Computed values

a relaxation time of 10 fs in r2SCAN with spin-orbit coupling gives BaCaSn (Pnma) (temperature: 300, doping: 20) a peak power factor with electrons at 300 K for 10 fs of 3.0 μW/(cm K²) and a peak power factor with holes at 300 K for 10 fs of 8.4 μW/(cm K²). r2SCAN predicts that UPtAl (P-62m) has a magnetic moment of 0.00 μB/atom. In the lab, it shows a saturation moment per atom of 0.46 μB (magnetisation along the easy c axis). PBEsol predicts that EuAc3O4Se2 (P3m1) has a computed gap of the bands other than 4f, in the Hubbard-I limit of 2.2 eV. r2SCAN predicts that EuGaO3 (Pnma) has a density of 7.94 g/cm³ and a cohesive energy of 5.34 eV/atom.